First-principles data

Q: What does DFT-r2SCAN give for TiWN2 (Imm2)?
A: The computed E_gap is 0.3 eV.

Task: estimate the DD-RSH-CAM with spin-orbit coupling result for BaTe2O7 (Cmcm).
Answer: computed E_gap 4.3 eV

Task: estimate the DFT-r2SCAN result for monoclinic magnesium dimolybdate (P2₁/c).
Answer: computed E_gap 4.0 eV

Task: estimate the DFT-HSE06 result for cubic lithium antimonide.
Answer: computed E_gap 1.2 eV
Measurements on it find a band gap of 1.25 eV (β).

Task: estimate the r²SCAN+rVV10 result for B3P2S (R-3m).
Answer: computed E_gap 0.0 eV

Task: estimate the DFT-r2SCAN result for cubic Nb₃Mn₃C (Fd-3m) (ISPIN = 1).
Answer: computed E_gap 0.0 eV

Q: What does r²SCAN+U+rVV10 give for Bi2CoGaO6 (P21/m) (no spin)?
A: The computed E_gap is 2.3 eV.

Task: estimate the DFT-HSE06 result for Zn2InAsN4 (I-42m).
Answer: computed E_gap 2.2 eV

Task: estimate the DFT-HSE06 result for rhombohedral Rb₃Ag₃Bi₂ (R-3m).
Answer: computed E_gap 1.6 eV

Q: What does DFT-HSE06 give for triclinic Sr₃LaMo₃O₁₂ (P-1)?
A: The computed E_gap is 1.2 eV.

Q: What does DFT-r2SCAN give for tetragonal Sr₅O₃ (P4/nmm)?
A: The computed E_gap is 0.0 eV.

Q: What does DFT-HSE06 give for tetragonal Cs₂IF (P4/nmm)?
A: The computed E_gap is 5.1 eV.

Q: What does r²SCAN+rVV10 give for monoclinic La₂Sn₂O₅ (P2₁/m)?
A: The computed E_gap is 1.6 eV.

Q: What does DFT-HSE06 give for monoclinic Al₂ZrO₅ (C2/c)?
A: The computed E_gap is 5.1 eV.

Q: What does DFT-HSE06 give for rhombohedral BeCN₂ (R-3m)?
A: The computed E_gap is 4.8 eV.

Task: estimate the r²SCAN+rVV10 result for hexagonal gallium(II) sulfide (ISPIN = 1).
Answer: computed E_gap 1.9 eV
In experiments on GaS (beta polytype, hexagonal, P63/mmc), the band gap is 2.53 eV (300 K, photomodulated reflectance).

Task: estimate the r²SCAN+rVV10 result for triclinic IrAsO₅ (P-1) (remark: without spin-orbit coupling).
Answer: computed E_gap 0.0 eV

Q: What does DFT-r2SCAN give for orthorhombic palladium aluminate (Imma)?
A: The computed E_gap is 0.9 eV.

Task: estimate the r²SCAN+U result for monoclinic MgNiZrO₅ (Cc) (ISPIN = 1).
Answer: computed E_gap 1.0 eV

Task: estimate the DFT-r2SCAN result for trigonal LiFeAlH₆ (P312).
Answer: computed E_gap 2.0 eV

Q: What does DFT-r2SCAN give for triclinic Cu₇O₄(AsO₄)₂ (P-1)?
A: The computed E_gap is 0.4 eV.

Q: What does DFT-r2SCAN give for brannerite-type MgV2O6 (C2/m)?
A: The computed E_gap is 3.0 eV.

Task: estimate the DFT-PBEsol result for rhombohedral HfMo₄C₅ (R-3m).
Answer: computed E_gap 0.0 eV

Q: What does DFT-r2SCAN give for monoclinic YCu₃O₆ (P2₁/c)?
A: The computed E_gap is 1.0 eV.